| formula | space group | functional | result | measured |
|---|---|---|---|---|
| SrAlGeH | P3m1 | GGA-PBE | formation energy -0.51 eV atom⁻¹ | - |
| Pt₂CuZn | P4/mmm | r2SCAN meta-GGA | mean atomic volume 13.8 Å³/atom | - |
| Y2BiO3Br3 | C2/m | r2SCAN meta-GGA | mean atomic volume 21.4 Å³/atom | - |
| Sr3TeS2 | P-3m1 | r2SCAN meta-GGA | mass density 4.10 g cm⁻³; energy above the convex hull of competing phases 37 meV/atom; E_coh 4.55 eV atom⁻¹ | - |
| K₄CdP₂ | R-3m | r2SCAN meta-GGA | rigidity modulus 9 GPa; elastic modulus (E) 22 GPa | - |
| Ni3(BO3)2 | Pnnm | r2SCAN meta-GGA | formation energy -1.81 eV atom⁻¹ | - |
| NbMnNiBe₃ | R3m | r2SCAN meta-GGA | theoretical band-gap energy 0.00 eV | - |
| Ce₂CuAs₄ | I-4m2 | GGA-PBE | formation energy -0.90 eV atom⁻¹ | - |
| FeAl₂Cl₈ | C2/m | r2SCAN+rVV10 | formation energy -1.64 eV atom⁻¹ | - |
| LaAcCr₂O₆ | P4₂/mnm | r2SCAN+rVV10 | formation energy -3.24 eV atom⁻¹ | - |
| CeTa₂B₃ | Cmcm | GGA-PBE | maximum local moment m_max 0.28 Bohr magnetons; Js 0.05 T; absolute value of the spin polarization at EF 32 %; lowest energy among non-FM spin configurations, referenced to FM -4 meV per magnetic atom | - |
| BaUO₄ | Pbcm | r2SCAN meta-GGA | formation energy -3.44 eV atom⁻¹ | formation enthalpy -1997.1 kJ/mol |
| CsCrF₃ | I4/mcm | r2SCAN meta-GGA | mean atomic volume 16.9 Å³/atom | - |
| BaNiOsO₆ | P312 | r2SCAN+U | mass density 6.03 g cm⁻³ | - |
| La₂Pd₃Cu₁₄ | R-3m | r2SCAN meta-GGA | mass density 8.78 g cm⁻³; energy above the convex hull of competing phases 62 meV/atom; E_coh 4.11 eV atom⁻¹; density of states at the Fermi energy 0.33 per eV per atom | - |
| TbScS₃ | R32 | r2SCAN meta-GGA | mass density 4.26 g cm⁻³; energy above the convex hull of competing phases 52 meV/atom | - |
| BaHPO₄·H₂O | P2₁ | r2SCAN+rVV10 | theoretical band-gap energy 5.40 eV | - |
| Na₃P | Fm-3m | r2SCAN+rVV10 | formation energy -0.42 eV atom⁻¹ | Na3P (Na3As type, P63/mmc): formation enthalpy -32 kcal/mol |
| BaZnSn | P63/mmc | r2SCAN meta-GGA | bulk modulus B0 40 GPa | - |
| KNaCo4As4 | P4/mmm | r2SCAN meta-GGA | bulk modulus B0 55 GPa | - |
| Pt3Ga | P4/mmm | r2SCAN meta-GGA | mean atomic volume 14.9 Å³/atom | Pt3Ga (P4/mbm): volume 14.76 Å³/atom (diffraction) |
| BaIrGe₃ | I4mm | GGA-PBE | formation energy -0.53 eV atom⁻¹ | - |
| CoNi2In3 | Cmmm | r2SCAN meta-GGA | formation energy -0.10 eV atom⁻¹ | - |
| RaBa₂Sb₂ | P-3m1 | r2SCAN+rVV10 | mass density 5.49 g cm⁻³; energy above the convex hull of competing phases 11 meV/atom; E_coh 3.58 eV atom⁻¹ | - |